Simulation summary

compound  space group  system  method  remark  calculated VBM–CBM gap [eV]  observed
Bi2S3  P21/m  -  HSE06 hybrid DFT  doubtful: it relaxed to a cell whose proportions differ from the given one's by over 8%  2.11  Bi2S3 (orthorhombic, Pnma): band gap = 1.3 eV
In3GaP4  Amm2  -  r2SCAN meta-GGA  -  1.21  In0.75Ga0.25P (P63mc): band gap = 1.6 eV (nanostructure, 10 K, photoluminescence assigned to band-to-band emission)
cubic ZrFe<sub>5</sub>  F-43m  -  DFT-LDA  -  0.00  -
Li2TiF6  P-31m  -  r2SCAN+D3(BJ)  -  5.23  -
rhombohedral Be<sub>2</sub>Zn<sub>3</sub>Se<sub>5</sub>  R3m  -  DFT (PBEsol)  -  1.86  -
tetragonal RbLiWO<sub>4</sub>  I-4  at the lattice parameters of CsLiWO<sub>4</sub>  B3PW91  -  6.55  -
tetragonal CsNaZn<sub>2</sub>P<sub>2</sub>  P4mm  -  B3PW91  -  1.59  -
zinc-blende SiGe  F-43m  -  HSE06 hybrid DFT  -  1.09  Si0.5Ge0.5 (alloy, amorphous): optical gap = 1.45 eV (film, hydrogenated a-Si,Ge:H, about 50 at.% Ge, glow discharge, Tauc plot)